Formula & Space group & System & Method & Remark & Result & experiment \\
\hline
Sn$_5$S$_2$Se$_2$Te & R3m, rhombohedral & - & HISS & - & cell volume per atom 28 A^3/atom & - \\
ZrTiZn$_2$Si$_4$ & P4mm, tetragonal & - & PET-OMAD-S (machine-learned potential) & without LO-TO splitting & highest Γ-point phonon frequency 371 cm⁻¹ & - \\
InNbO$_4$ & Pnc2, orthorhombic & - & WC & - & calculated energy gap 3.3 eV & - \\
CuPSe & Pnma, orthorhombic & - & r²SCAN & - & lattice parameter a 11.51 Å; b-axis length 3.728 Å; length of lattice vector c 5.408 Å; density 4.965 g/cm^3; average nearest-neighbor distance ⟨d$_{NN}$⟩ 2.226 Å & - \\
Sr2AuSb & Fm-3m & - & r²SCAN & - & cell volume per atom 31 A^3/atom & - \\
Mg$_2$LaNbO$_6$ & R3, rhombohedral & - & HSE06 & - & calculated energy gap 5.2 eV & - \\
InFeBr$_6$ & P$\bar{1}$, triclinic & - & r2SCAN+rVV10 & - & cell volume per atom 27 A^3/atom & - \\
CoPdAg2In & P3m1 & +1.6% biaxial strain in the (0001) plane & MACE-MPA-0 (machine-learned potential) & - & strain energy per atom 4.366 meV atom⁻¹; mean in-plane stress (negative in compression) 2.337 GPa & - \\
MgAg3 & I4/mmm & - & r2SCAN+D3(BJ) & - & cell volume per atom 17 A^3/atom & MgAg3 (Pm-3m): volume 17.34 Å³/atom (diffraction) \\
Cd2HgZn3S6 & P3m1 & - & HSE06 & - & calculated energy gap 1.9 eV & - \\
beta-ZrSi & Cmcm, orthorhombic & - & PBEsol & - & transverse sound velocity v$_t$ of the polycrystalline aggregate 4.119 km/s; θ$_D$ from the mean sound velocity 525.9 K & - \\
Y$_3$GaO$_6$ & R3, rhombohedral & - & PET-OMAD-S (machine-learned potential) & - & B$_0$ 146 GPa & - \\